First-principles data

Formula, Symmetry, Case, measured, Theory, Remark, Result
K2ZnF4, I4/mmm, "(001) surface, 13.0 Å film", -, r2SCAN meta-GGA, -, electron affinity 0.55 eV
VTe5, Cmcm, -, -, r²SCAN+D3(BJ), -, lattice constant a 3.905 Å; lattice constant b 14.33 Å; lattice constant c 13.48 Å; density 6.066 g/cm³; mean distance to the nearest neighbour 2.771 Å; mean spacing of the layers 7.163 Å
BaLaFeO4, I4mm, "(100)-oriented surface, thickness t = 3.8 Å", -, DFT (PBEsol), -, largest spin moment on one atom 3.576 μB
Ir4YBiO12, C2/m, -, -, r²SCAN+rVV10, -, density of states within about 0.4 eV of the Fermi level 0.481 states/eV per atom; spin polarisation near the Fermi level -40.43 %; largest spin moment on one atom 0.609 μB
Re2SSeTe2, -, "sulfur-site arsenic in a sheet, 1 in every 6 substituted", -, r2SCAN meta-GGA, -, calculated widest gap near the Fermi level 1.046 eV; calculated gap between filled and empty levels 0.000 eV
InAl3Ga2Se5S, Cm, -, -, DFT-LDA, doubtful: it includes the strain energy of another functional's geometry, energy of formation -0.65 eV/atom
Ti2VMo2, -, "thin (0001)-oriented layer, around 14 Å in thickness, indices relative to the ordered structure's axes, outermost Ti exchanged for Sc", -, HSE06 hybrid DFT, -, density of states within about 0.2 eV of the Fermi level 0.598 states/eV per atom
La8Sb2Te4SeS, C2/m, -, -, SOGGA, -, density of states within about 0.4 eV of the Fermi level 0.552 states/eV per atom
SnGe8Si3, Pmm2, -, -, r2SCAN meta-GGA, -, lattice constant a 4.016 Å; lattice constant b 4.020 Å; lattice constant c 17.05 Å
double perovskite La2MnNiO6, P21/c, "(010)-oriented surface, thickness t = 8.1 Å", -, r2SCAN meta-GGA, -, electron affinity 4.48 eV
RuRhAl2, Fm-3m, "(110) surface, 10.5 Å film", -, MVS, -, calculated band gap 0.00 eV
In7GaSe4S4, P1, "neutral vacant indium site (site 3 of 7), pure-element reservoirs, 32-atom supercell", -, r²SCAN+D3(BJ), doubtful: it includes the strain energy of another functional's geometry, defect formation energy 2.90 eV
B2 MnPd, -, "manganese-site lead, 1 in every 16 substituted", -, DFT (PBEsol), -, lattice constant a 3.075 Å; mean distance from the doped site to its 8 nearest neighbours 2.734 Å; change in volume per atom 2.420 %
BaZn2Sb2, P-3m1, "(11-20)-oriented surface, thickness t = 6.8 Å", -, HSE06 hybrid DFT, -, electron affinity 2.75 eV
Co2Pt2Ni5, C2/m, "(001)-oriented surface, thickness t = 10.8 Å", -, PBEsol+DMFT, -, largest lasting moment of a d shell in the paramagnet 1.760 μB; largest instantaneous moment of a d shell 1.941 μB
Ta2WMn, Fm-3m, "(110) surface, 6.6 Å film", -, PBEsol+SOC, -, "density of states within about 0.2 eV of the Fermi level 1.048 states/eV per atom; largest spin moment on one atom 2.044 μB; largest orbital moment on one atom, in size 0.019 μB"
Ti5Al2CN2, R-3m, "titanium-site bismuth (next to 6 N), 1 in every 20 substituted", -, r2SCAN meta-GGA, -, density of states within about 0.4 eV of the Fermi level 0.442 states/eV per atom
NbTe2Se, Pm, -, -, TM, -, density of states within about 0.4 eV of the Fermi level 0.481 states/eV per atom
AlGa3PAs2Sb, P1, -, -, GFN1-xTB (tight binding), -, bulk modulus 62 GPa
CsYbS2, P63/mmc, -, -, r²SCAN+SOC, -, density of states within about 0.4 eV of the Fermi level 2.317 states/eV per atom
Ba2BiNbO6, C2/c, "bismuth-site zirconium, 1 in every 4 substituted", -, vdW-DF, doubtful: it includes the strain energy of another functional's geometry, substitution energy -5.48 eV
Fe3Sn, P63/mmc, -, "ordered moment 2.27 μB (single crystal, for Fe, 2 K, SQUID saturation magnetisation per Fe)", DFT-LDA, -, density of states within about 0.4 eV of the Fermi level 0.966 states/eV per atom; spin polarisation near the Fermi level -33.74 %; largest spin moment on one atom 2.062 μB
TaNb3Co8Ga4, Pm-3m, -, -, MACE-MPA-0 (machine-learned potential), -, energy of formation -0.32 eV/atom
Rb2Li2PbO4, C2/m, "(010)-oriented surface, thickness t = 6.9 Å", -, r2SCAN meta-GGA, -, calculated smallest direct gap 1.164 eV